First-principles data

Compound  Symmetry  Case  Method  Remark  Computed VBM–CBM gap [eV]  observed
Ag12SnSb3  Fmm2  -  PBEsol  -  0.00  -
tetragonal ordered Hg$_{0.5}$Zn$_{0.5}$Te  No. 122  (110)-oriented surface, 13.4 Å film  HSE06  -  1.59  -
K5H3F2  C2/m  (010) surface, 3.8 Å film  r2SCAN  -  3.21  -
tetragonal ordered Sn$_{0.25}$Ge$_{0.75}$  No. 122  (110)-oriented surface, 6.3 Å film, hydrogen-capped  HSE06  -  1.68  -
RbKC2O2  Cmcm  -  HSE12  -  3.78  -
KAuS3  C2/c  (001) surface, 13.8 Å film  r²SCAN+D3(BJ)-ATM  -  2.09  -
tetragonal Hf$_4$MoPd  No. 123  (110)-oriented surface, 11.7 Å film  optB88-vdW  -  0.00  -
TiFeCuAl  F-43m  (110) surface, 12.4 Å film  PBEsol  -  0.00  -
tetragonal La$_4$CoTe$_2$  No. 139  (100)-oriented surface, 4.8 Å film  r²SCAN+rVV10  -  0.00  -
orthorhombic PbSn$_2$Te$_3$  No. 71  (100)-oriented surface, 11.2 Å film  HSE06  doubtful  0.23  -
hexagonal CoSn  No. 194  (10$\bar{1}$0)-oriented surface, 6.7 Å film  PBEsol  -  0.00  bulk CoSn (P6/mmm): band gap 0 eV (metallic, no gap)
trigonal CsKPH  No. 156  -  mTASK  -  3.73  -
CuAgZnSiS4  Pc  -  HSE12s  -  2.77  -
orthorhombic RuAl$_2$  No. 70  (010)-oriented surface, 8.0 Å film  HSE06  -  0.00  bulk RuAl2 (Fddd): band gap 0.3 eV (polycrystal, 95% dense, Arrhenius fit of resistivity above 500 K)
hexagonal Mg$_3$Y$_3$CuGe$_2$  No. 189  (10$\bar{1}$0)-oriented surface, 12.4 Å film  HSE06  -  0.00  -
TiAu  -  thin film exposing the (100) face, about 14 Å thick, with Pt for the outermost Au  HSE12s  -  0.00  -